Calculated properties

* GeBiTe3 (P-31m), sheet, 2 layers: rVV10 conduction band minimum below the vacuum level 4.73 eV
* SrTiF6, (110) film, about 9 Å thick (on the ordered crystal's own axes): HSE conduction band minimum below the vacuum level 4.29 eV
* NaAgF2 (C2/m), (100) surface, 13.6 Å film: HSEsol conduction band minimum below the vacuum level 3.35 eV
* In3Ga2As4Sb(11-20) (R3m), 6.4 Å thick: MS0 conduction band minimum below the vacuum level 4.50 eV
* Rb2AgPS4(100) (P-1), 11.5 Å thick: HSE conduction band minimum below the vacuum level 1.37 eV
* MgMnF4(001) (C2/c), 5.5 Å thick: GGA-PBEsol conduction band minimum below the vacuum level 3.02 eV
* Cs2GeBr6(110) (Fm-3m), 15.1 Å thick: HSE conduction band minimum below the vacuum level 4.92 eV
* MgSnN2, (100) film, about 9 Å thick ({10-10} on the underlying hexagonal axes), with Pb for the outermost Sn: HSE12 conduction band minimum below the vacuum level 4.53 eV
* ZrW2O8, arsenic on the oxygen site (1-fold site) in a sheet, on 1 of 24 sublattice sites: r²SCAN (remark: doubtful) conduction band minimum below the vacuum level 6.05 eV
* Na2LiPSe4(100) (I-4), 3.6 Å thick: r2SCAN+D3(BJ) conduction band minimum below the vacuum level 3.24 eV
* Sr3SiO (Pnma), (001) surface, 14.1 Å film: HSE12s conduction band minimum below the vacuum level 1.56 eV
* InGa3AlSb5(010) (Cm), 8.8 Å thick: GGA-PBEsol conduction band minimum below the vacuum level 4.01 eV
* CaInO2Cl (C2/m), (100) surface, 16.2 Å film: DFT-LDA conduction band minimum below the vacuum level 4.90 eV
* ScAlTa2O8 (Cmmm), (010) surface, 10.1 Å film: HSE conduction band minimum below the vacuum level 4.31 eV
* W3MoS4Te4, selenium on the sulfur site (site 2 of 2) in a sheet, on 1 of 12 sublattice sites: BEEF-vdW conduction band minimum below the vacuum level 4.06 eV
* GaAs (P42/mnm), (100) surface, 6.9 Å film: r²SCAN conduction band minimum below the vacuum level 4.19 eV; vs experimental value: GaAs (F-43m): electron affinity = 4 eV (single crystal, (100) face, photoemission yield spectroscopy)
* Ga2V2O7 (C2/m), (010) surface, 8.5 Å film: HSE conduction band minimum below the vacuum level 4.38 eV
* ZnO (R3m), (11-20) surface, 8.1 Å film: r2SCAN+D3(BJ)-ATM conduction band minimum below the vacuum level 4.41 eV; vs experimental value: ZnO (P63mc): electron affinity = 4.38 eV ((11-20) face)
* ScInZnSe3(010) (P21/m), 7.8 Å thick: GGA-PBEsol conduction band minimum below the vacuum level 3.70 eV
* ordered InP0.6Sb0.4(100) (C2), 19.4 Å thick: HISS+SOC conduction band minimum below the vacuum level 3.31 eV
* LiLuS2(101) (I41/amd), 9.5 Å thick: r²SCAN conduction band minimum below the vacuum level 3.10 eV
* In3Al2P4As (Imm2), (010) surface, 6.1 Å film: HSE conduction band minimum below the vacuum level 4.71 eV
* ordered Sn0.5Ge0.5Te(010) (Cm), 4.3 Å thick: HSE conduction band minimum below the vacuum level 3.77 eV
* CaLaCuTe3(010) (P21/m), 4.3 Å thick: r2SCAN+rVV10 conduction band minimum below the vacuum level 3.29 eV
* Mg2Zn3SSe4(11-20) (R3m), 6.0 Å thick: EV93 conduction band minimum below the vacuum level 2.91 eV
* SnHg3Se4 (Pmn21), (110) surface, 11.4 Å film: GGA-PBEsol conduction band minimum below the vacuum level 3.90 eV
* CrAlSe3 (Cmc21), 2D slab, 2-layer slab: MVS conduction band minimum below the vacuum level 5.63 eV
* YPdAs(11-20) (P63mc), 6.4 Å thick: r²SCAN conduction band minimum below the vacuum level 3.97 eV
* Ruddlesden-Popper Ba2ZrO4 (I4/mmm), (100) surface, 6.3 Å film: GGA-PBEsol conduction band minimum below the vacuum level 1.28 eV
* RbInP(010) (C2/m), 10.4 Å thick: r2SCAN+rVV10+SOC conduction band minimum below the vacuum level 2.19 eV
* AlSiO3, slab model of the (10-10) surface, about 8 Å thick, orientation given in the ordered crystal's axes, with selenium in place of the outermost oxygen: rVV10 conduction band minimum below the vacuum level 2.73 eV
* BeTl2SiTe4(100) (I-42m), 8.3 Å thick: HSE conduction band minimum below the vacuum level 4.78 eV